First-principles data

orthorhombic ZrSnSi6C4Ge4 (Amm2) was studied in DFT-HSE06, where its computed electronic band gap equals 0.00 eV. Within DFT-r2SCAN, hexagonal Ta4Fe3 (P6/mmm) is found to have a net magnetic moment μ of 0.70 μ_B/atom. Within SevenNet-0 (machine-learned potential), Ba2TiGeO6 (P4/mmm) is found to have an enthalpy of formation of -2.64 eV/atom. Within DFT-PBEsol, trigonal Li2NaTa3O9 (P-3m1) is found to have an enthalpy of formation of -2.68 eV/atom. Experiment gives ZnTe (F-43m) a formation enthalpy of -117.57 kJ/mol. Within DFT-HSE06, hexagonal ZnTe (zinc telluride) (P6422) is found to have an enthalpy of formation of -0.45 eV/atom. Within DFT (LDA), a 2D sheet of ordered W0.5Mo0.5S2 is found to have an ionization potential (IP) of 6.07 eV. rhombohedral Rh2CoPtAl4 (R-3m) (+2% biaxial strain in the (0001) plane, other dimensions held) was studied in DFT-PBEsol, where its electronic DOS in a window of about ±0.2 eV centered on the Fermi energy equals 0.485 states/eV per atom, its spin polarisation near the Fermi level equals 20.15 %, its maximum local spin moment equals 0.695 Bohr magnetons, its strain energy Es equals 14.37 meV per atom and its mean biaxial stress (tension positive) equals 8.624 GPa. Within RPA@r2SCAN, orthorhombic Pt5Al (Cmmm) is found to have an enthalpy of formation of -0.48 eV/atom. gahnite (zinc aluminate) (+2.4% biaxial strain in the (111) plane) was studied in GLLB-SC, where its me* equals 0.39 m_0. In the lab, YNbO4 (C2/c) at ambient pressure shows a volume of 12.22 Å³/atom (diffraction). T-yttrium orthoniobate (at 6 GPa) was studied in DFT-HSE06, where its volume equals 11.8 A^3/atom. rhombohedral KHBr2 (R-3m) was studied in BEEF-vdW, where its volume equals 38.1 A^3/atom. Within MS-PBEl, TaPd3Si5 (Imm2) is found to have an electronic DOS in a window of about ±0.2 eV centered on the Fermi energy of 0.436 states/eV per atom.